SrGa2S4 (space group Fddd); PBE0; lattice parameter a: 12.252 angstrom; unit cell dimension b: 20.603 angstrom; c: 21.109 angstrom [experiment: a = 12.222, b = 20.501, c = 20.843 Å (orthorhombic layered, single crystal, 293 K, Fddd setting, single-crystal XRD, on the paper's own axes)]
chalcopyrite-type zinc silicon phosphide; HSE06+D3; theoretical VBM–CBM gap: 1.92 eV [experiment: band gap 2.1 eV (chalcopyrite)]
chalcopyrite lithium indium telluride; r²SCAN; cell volume per atom: 33.7 Å^3/atom
K2NiF4-type strontium orthotitanate; HSE06; lattice parameter a: 3.881 angstrom; c: 12.549 angstrom [experiment: a = 3.886, c = 12.597 Å (K2NiF4 type)]
calcite (calcium carbonate); PBE; elastic stiffness coefficient c33: 82.5 GPa; elastic stiffness coefficient c44: 31.5 GPa; elastic stiffness coefficient c66: 43.7 GPa [experiment: C33 79.7 GPa (calcite, single crystal), C44 32.7 GPa (calcite, single crystal, 298 K), C66 46 GPa (Brillouin scattering)]
gamma-copper(I) bromide (space group F-43m, no. 216); optB88-vdW; νTO(Γ): 126 cm^-1 [experiment: zone-centre TO phonon 133 cm⁻¹ (zincblende, single crystal, Raman scattering)]
2H-molybdenum diselenide; OFR2; bulk modulus B: 40 GPa [experiment: bulk modulus 45.7 GPa]
scheelite-type europium(II) tungstate; r²SCAN; theoretical VBM–CBM gap: 0.26 eV
monoclinic rubidium carbonate (space group P2_1/c, no. 14); r²SCAN; cell volume per atom: 18.0 Å^3/atom [experiment: volume 17.98 Å³/atom (diffraction)]
rock-salt calcium telluride (space group Fm-3m, no. 225); HSEsol; cell volume per atom: 31.5 Å^3/atom [experiment: volume 31.93 Å³/atom (diffraction)]
IrSe2 (space group Pnma); LDA; theoretical minimum direct band gap: 0.45 eV
monoclinic sodium triborate (space group P2_1/c, no. 14); AM05; cell volume per atom: 11.5 Å^3/atom [experiment: volume 11.12 Å³/atom (diffraction)]
RbCaF3 (space group Pm-3m); r²SCAN+D4; cell volume per atom: 17.5 Å^3/atom [experiment: volume 17.56 Å³/atom (diffraction)]
CaWO4 (space group I41/a); optB88-vdW (remark: without LO-TO splitting); maximum zone-center phonon frequency (no LO-TO splitting): 896 cm^-1 [experiment: highest zone-centre phonon 912 cm⁻¹ (scheelite, quoted from earlier observation)]
weissbergite (TlSbS2) (space group P-1); AM05; lattice parameter a: 6.177 angstrom; unit cell dimension b: 6.443 angstrom; c: 11.748 angstrom; α: 102.41 deg; interaxial angle β: 96.58 deg; unit-cell parameter γ: 105.50 deg [experiment: a = 6.123, b = 6.293, c = 11.838 Å (on the paper's own axes)]
monoclinic Ge1 In2 Na2 S6 (space group Cc, no. 9); r²SCAN; formation enthalpy: -0.93 eV atom⁻¹
paraelectric SbSI (space group Pnma); LAK; cell volume per atom: 33.6 Å^3/atom [experiment: volume 29.49 Å³/atom (diffraction)]
body-centered tetragonal indium; LAK; cell volume per atom: 29.1 Å^3/atom [experiment: volume 25.49 Å³/atom (diffraction)]
cubic lead fluoride (space group Fm-3m, no. 225); HSE06; formation enthalpy: -2.40 eV atom⁻¹ [experiment: formation enthalpy -675.99 kJ/mol (β, 298.15 K)]
tenorite (cupric oxide); MS2; formation enthalpy: -0.67 eV atom⁻¹ [experiment: formation enthalpy -157.3 kJ/mol (monoclinic)]
Pb3O4 (space group P42/mbc); revPBE; formation enthalpy: -0.91 eV atom⁻¹ [experiment: formation enthalpy -734.7 kJ/mol (tetragonal, 298 K)]
C14 GdRu2; AM05; cell volume per atom: 17.3 Å^3/atom
C14 ScOs2; HSEsol; formation enthalpy: -0.38 eV atom⁻¹
hcp zinc (space group P6_3/mmc, no. 194); PET-OMat, harmonic, on a structure that the potential relaxed and DFT didn't (remark: without LO-TO splitting); maximum zone-center phonon frequency (no LO-TO splitting): 170 cm^-1 [experiment: highest zone-centre phonon 4.57 THz (hcp, 80 K, Γ3+ mode)]
orthorhombic Cu1 Rb1 Se3 Zr1 (space group Cmcm, no. 63); AM05; lattice parameter a: 3.872 angstrom; unit cell dimension b: 15.447 angstrom; c: 10.092 angstrom [experiment: a = 3.895 Å (single crystal, 293 K, single-crystal X-ray diffraction, on the paper's own axes)]
orthorhombic Au1 Cd1 Cs1 S2 (space group Cmme, no. 67); r²SCAN0; theoretical VBM–CBM gap: 4.09 eV [experiment: Au1 Cd1 Cs1 S2 (orthorhombic): band gap 3.06 eV]
hexagonal Bi2 Ge3 O9 (space group P6_3/m, no. 176); PBEsol; theoretical VBM–CBM gap: 2.96 eV
tetragonal magnesium fluoride; r²SCAN-L; cell volume per atom: 10.8 Å^3/atom [experiment: volume 10.87 Å³/atom (diffraction)]
hexagonal tungsten tetraboride (space group P6_3/mmc, no. 194); PBEsol, Reuss's bound at 300 K, on the crystal relaxed again in that; bulk modulus B: 288 GPa [experiment: WB4 (hexagonal hP10, P63/mmc): bulk modulus 262.5 GPa (single crystal, 295 K, single-crystal X-ray diffraction under pressure to 54 GPa)]
tetragonal titanium beryllide (space group I4/mmm, no. 139); r²SCAN; cell volume per atom: 8.6 Å^3/atom
Ti5Si3 (space group P63/mcm); PBE0; lattice parameter a: 7.406 angstrom; c: 5.090 angstrom [experiment: a = 7.444 Å (hexagonal)]
defect chalcopyrite zinc thiogallate; B3LYP; cell volume per atom: 22.3 Å^3/atom